DFT results

Formula, Space group, System, expt., Functional, Remark, Result
ordered SbP1.5As0.5Ga, P3m1, -, -, r2SCAN+D3(BJ), -, density of states within about 0.2 eV of the Fermi level 0.358 states/eV per atom
CoAuInSb, P2/m, Pm order with 67% unlike pairs, -, PET-OMat-S (machine-learned potential), -, volume 20 Å³ per atom
Ge2H6O2S, Cmcm, "-2.25% [010] uniaxial strain, lateral dimensions fixed", -, GW (G0W0 from HSE06), -, computed band gap 5.6 eV
ordered Ag2In0.5Ga0.5, Cmcm, "biaxial ε∥ = -0.5%, (100) plane", -, r²SCAN, -, computed band gap 0.0 eV
TaRh3, I4/mmm, -, TaRh3 (Pm-3m): volume = 14.38 Å³/atom (diffraction), r²SCAN, -, volume 14 Å³ per atom
Lu2N, P63mc, -, -, rSCAN, -, computed band gap 0.0 eV
AgAlGeSe4, I-4, -, -, PBEsol, -, electron effective mass 0.16 electron masses
InLuGe2O7, C2/m, in the unit cell of InScGe2O7, -, PBEsol, "doubtful: a control may not isolate what it is meant to, or may not be quite as described", onset of strong absorption (10 per μm) 4.474 eV
Ti3Sn, Pm-3m, "(001) in-plane biaxial strain of +1.6%, no out-of-plane cell relaxation", -, HSE12s, "doubtful: the average over energy may be far from the value at the Fermi level itself, and can even change the other way", density of states within about 0.2 eV of the Fermi level 0.906 states/eV per atom
CsAuO, I4/mmm, -, volume = 26.54 Å³/atom (diffraction), PBEsol, -, volume 26 Å³ per atom
NiPtAgCuAl4, Pmm2, -, -, SOGGA, -, volume 14 Å³ per atom
MoCo4Pt, F-43m, "biaxial ε∥ = +3%, (001) plane", -, LDA, doubtful, "magnetocrystalline anisotropy (positive for an easy axis) 0.003 meV/atom; magnetocrystalline anisotropy per volume (positive for an easy axis) 0.037 MJ/m³; orbital moment of the most magnetic element 0.035 μB; energy relative to the unstrained cell 29.98 meV/atom; mean in-plane stress, positive in tension 13.11 GPa"
Sc2GeCl2, R-3m, -, -, r2SCAN+D3(BJ), -, density 3.481 g/cm³; mean distance to the nearest neighbour 2.651 Å; lattice constant a 3.768 Å; lattice constant c 27.16 Å; mean distance from the Cl site to its 3 nearest neighbours 2.645 Å
Mn3Co4Pd, P-4m2, -, -, r²SCAN, doubtful: two programs disagree under PBEsol, density of states within about 0.2 eV of the Fermi level 0.416 states/eV per atom; spin polarisation near the Fermi level -43.35 %
TiNb2PtCu6, P4mm, -, -, r²SCAN, -, formation energy -0.1 eV per atom
LaTiNi, Pnma, -, -, HSE12s, -, computed band gap 0.0 eV
Nb6Cr5Ni, Immm, in the unit cell of Nb6Mo5Ni, -, HSE06, -, computed band gap 0.0 eV
Ti3Rh2Cu2Al, Pmm2, +2.4% biaxial strain in the (001) plane, -, PBEsol, -, reflectance at 589 nm 53.03 %; refractive index at 589 nm 3.168; extinction coefficient at 589 nm 3.100; refractive index at 193 nm 1.243; extinction coefficient at 193 nm 2.124
InScCl6, C2, -, -, r²SCAN, doubtful, electron effective mass 1.56 electron masses
C22H24Se4, P-1, -, -, r2SCAN+rVV10, -, formation energy 0.0 eV per atom
TiNb2MoO6, R3, -, -, MACE-MPA-0 (machine-learned potential), doubtful: it relaxed to a cell whose proportions differ from the given one's by over 8%, elastic constant C44 38.32 GPa; Poisson's ratio (Hill average) 0.430; longitudinal speed of sound in a polycrystal 6.327 km/s; transverse speed of sound in a polycrystal 2.217 km/s; elastic Debye temperature 326.0 K
Ni2Au3CuSn6, P-31m, "biaxial ε∥ = -0.5%, (0001) plane", -, r²SCAN, -, strain normal to the (0001) plane 0.478 %
PbFe2ZrO6, R32, on the lattice of PbAl2ZrO6, -, r²SCAN, -, mean distance to the nearest neighbour 1.975 Å; mean distance from the Fe site to its 6 nearest neighbours 1.940 Å
Na2SrMnP2O8, P-3m1, in the unit cell of Na2BaMnP2O8, -, HLE16, -, electron effective mass 3.39 electron masses
rock-salt tin selenide, -, -, SnSe (Pnma): formation enthalpy = -88.7 kJ/mol (298.15 K), r²SCAN, -, formation energy -0.4 eV per atom
Zr2Pt2Se7Te, P3m1, -, -, LDA, -, density of states within about 0.4 eV of the Fermi level 0.248 states/eV per atom
V3PbC, Cmcm, 8 GPa, -, OFR2, -, computed band gap 0.0 eV
Se2S, P21, at 2 GPa, -, DD-r2SCANH, -, computed band gap 2.0 eV
DyRuNi, Imma, -, -, BEEF-vdW, -, magnetic moment 1.6 μB per atom
TaV3B4, Cm, Imm2 order, -, r²SCAN, -, volume 10 Å³ per atom
InBAsSb, P4/mmm, -, -, PBEsol, without LO-TO splitting, highest zone-center phonon 224 cm⁻¹
NaSbTe2, Amm2, P1 order with 50% unlike pairs, -, PBEsol, -, energy relative to the C2/c order -10.95 meV/atom